Calculated properties

Q: What does PBEsol give for a (111)-oriented cuprite Cu2O surface (film thickness 4.9 Å)?
A: The mean distance to the closest neighbouring atom is 1.823 Å, the film thickness (nucleus to nucleus) is 3.932 Å and the smallest interatomic separation is 1.803 Å.

In the lab, Na2HgO2 (I4/mmm) shows a = 3.413, c = 13.3 Å (diffraction).
Q: What does PBE give for Na2HgO2 (space group I4/mmm)?
A: The a is 3.468 Å and the lattice constant c is 13.51 Å.

Task: estimate the AM05 result for Ga2AlInO6 (space group R3) (remark: doubtful: it includes the strain energy of another functional's geometry).
Answer: formation energy referenced to the R32 phases of GaAlO3 and GaInO3 1.455 meV per atom

Task: estimate the MACE-MPA-0 (machine-learned potential) result for In4ScAlN6 (space group Cm).
Answer: polycrystalline shear wave velocity 3.053 km s⁻¹ and Debye temperature from elastic constants 413.8 K

Task: estimate the AM05 result for a (110)-oriented Ba2PtH6 surface (space group Cmce) (film thickness 5.4 Å).
Answer: surface energy per unit area 0.52 J/m^2

Task: estimate the PBE result for Na8TeSeO10 (space group P1).
Answer: avg. distance from Se to its 6 NNs 1.904 Å

Q: What does rev-vdW-DF2 give for BiSbSeTe2 (space group R3m)?
A: The volume is 31.8 Å^3/atom.

Q: What does PBEsol give for Zr at the Sc position in rock-salt ScP (space group Fm-3m) (Zr doping level: 6.25%)?
A: The density of electronic states g(E) within roughly 0.4 eV on either side of the Fermi level is 0.154 states/eV per atom.